Formula, Space group, Case, Method, Remark, Result, expt.
Pb3SrS4, Pm-3m, -, PET-OMAD-S (machine-learned potential), -, average volume per atom 26.0 Å3/atom, -
Fe2Sr2OSe2F2, I4/mmm, under 12 GPa, DFT (r2SCAN), without LO-TO splitting, highest phonon wavenumber at q = 0 (without LO–TO splitting) 537 cm-1, -
CsYIn2I4Br2, P1, -, hybrid DFT (HSE06), -, calculated Eg (direct) 3.110 eV, -
ordered W0.5Mo0.5Ge0.5Si1.5, Cm, -, DFT (LDA), -, N(E) within ~0.2 eV of EF 0.102 states/eV per atom, -
BeSnSeTe, P6_3mc, -, rVV10, -, directionally averaged hole effective mass (harmonic mean) 0.307 mₑ; polycrystalline shear modulus in the Voigt-Reuss-Hill approximation 14.31 GPa; Hill Young's modulus EH 36.87 GPa; elastic modulus C11 84.92 GPa; elastic modulus C12 24.06 GPa, -
ordered Ga0.5Al0.5P0.75Sb0.25, R3m, -, DFT (r2SCAN), without LO-TO splitting, highest phonon wavenumber at q = 0 (without LO–TO splitting) 448 cm-1, -
L-Mg2NF, -, under 5 GPa, DSH, -, calculated Eg (direct) 4.950 eV, -
Ruddlesden-Popper barium orthostannate, -, -, DFT (LDA), -, average volume per atom 16.0 Å3/atom, volume = 16.17 Å³/atom (diffraction)
sodium metaborate (NaBO2), C2/c, -, MACE-MPA-0+D3(BJ) (machine-learned potential), without LO-TO splitting, highest phonon wavenumber at q = 0 (without LO–TO splitting) 1096 cm-1, -
gallium(III) nitride (GaN), P4_2/mnm, under 12 GPa, hybrid DFT (HSE06), -, calculated bandgap 3.58 eV, "GaN (wurtzite, P63mc) at ambient pressure: band gap = 3.4 eV (at Γ)"
V3HfN2, Amm2, lattice fixed to that of HfZr3N2, hybrid DFT (HSE06), -, maximum local spin moment 2.089 μB, -
SnPb3Te4, Cmmm, -, GFN1-xTB (tight binding), -, average volume per atom 28.9 Å3/atom, -
ordered Si0.5Sn0.5, P-6m2, -1% (0001) biaxial strain, GFN1-xTB (tight binding), -, average volume per atom 26.9 Å3/atom, -
VTaHf2C4, I4/mmm, -, hybrid DFT (HSE06), -, calculated bandgap 0.00 eV, -
SrH4O2Br2, C2/m, -, MACE-MPA-0 (machine-learned potential), doubtful: it relaxed to a cell whose proportions differ from the given one's by over 8%, bulk modulus B0 17 GPa, -
BaLi2Se2, I4/mmm, lattice fixed to that of Li2BaTe2, hybrid DFT (HSE06), -, average distance from each atom to its closest neighbor 2.933 Å; average Se-site bond length (4 nearest neighbors) 2.737 Å, -